Calculated properties

With AM05, we obtain for a film, in (100) orientation, of Fe4YGe2 (t ≈ 7 Å, outermost Ge atoms replaced with Pb) a D(E) averaged from about 0.2 eV below to about 0.2 eV above E_F of 0.986 states/eV per atom, a DOS spin polarization near E_F of -15.31 % and a maximum local spin moment of 1.986 μ_B.
With r²SCAN, we obtain for the (10-10) surface of K2NaBi (space group P63/mmc) (4.9 Å film) an average nearest-neighbor distance of 3.143 Å, an extent of the slab's atomic coordinates along the surface normal of 3.965 Å and a min. internuclear distance of 2.859 Å.
Calculations on a neutral Ge vacancy in SnGeSTe (space group Pm) (32-atom cell) with GGA-PBEsol yield an avg. 1NN radial relaxation around the defect (+ outward, − inward) of 0.725 Å and a max. displacement of host atoms of 0.731 Å.
With r²SCAN, we obtain for the (11-20) surface of SrMg2Rh (space group R3m) (4.6 Å film) a D(E) averaged from about 0.2 eV below to about 0.2 eV above E_F of 0.491 states/eV per atom.
With RS-DDH, we obtain for MnGa2Se4 (space group I-4) a theoretical largest spacing between adjacent energy levels near the Fermi level of 2.373 eV, a theoretical energy gap between occupied and unoccupied states of 2.373 eV and a maximum local spin moment of 4.443 μ_B. In the lab, it shows an optical gap of 2.5 eV (at 298 K, from a Tauc plot of absorption, on a single crystal) and an ordered moment of 4.8 μB (for Mn, neutron powder diffraction at 4.2 and 3 K).
Calculations on Ba4GeBr4 (space group P-1, No. 2) with r²SCANh yield a theoretical bandgap energy of 1.05 eV.
Calculations on Ni5Fe(110) (space group Pmmm, No. 47) (4.0 Å slab) with GGA-PBEsol yield an E_surf of 2.29 J/m2.
With HSE, we obtain for ScCa2O3(001) (space group Immm, No. 71) (9.9 Å slab) a theoretical bandgap energy of 0.00 eV.
Calculations on Hf3Ca2O8 (space group C2/m, No. 12) with HSEsol yield a theoretical smallest direct gap of 5.919 eV.
Calculations on AgPdLaMg(11-20) (space group R3m, No. 160) (9.3 Å slab) with HSE yield a work function φ of 3.42 eV.
With HSE, we obtain for Ag2Mg3Sr (space group P6/mmm, No. 191) a D(E) averaged from about 0.4 eV below to about 0.4 eV above E_F of 0.442 states/eV per atom.
Calculations on Cu2MgSiS2Se2(110) (space group Fmm2, No. 42) (13.8 Å slab) with BEEF-vdW (remark: doubtful: it includes the strain energy of another functional's geometry) yield an E_surf of 0.64 J/m2.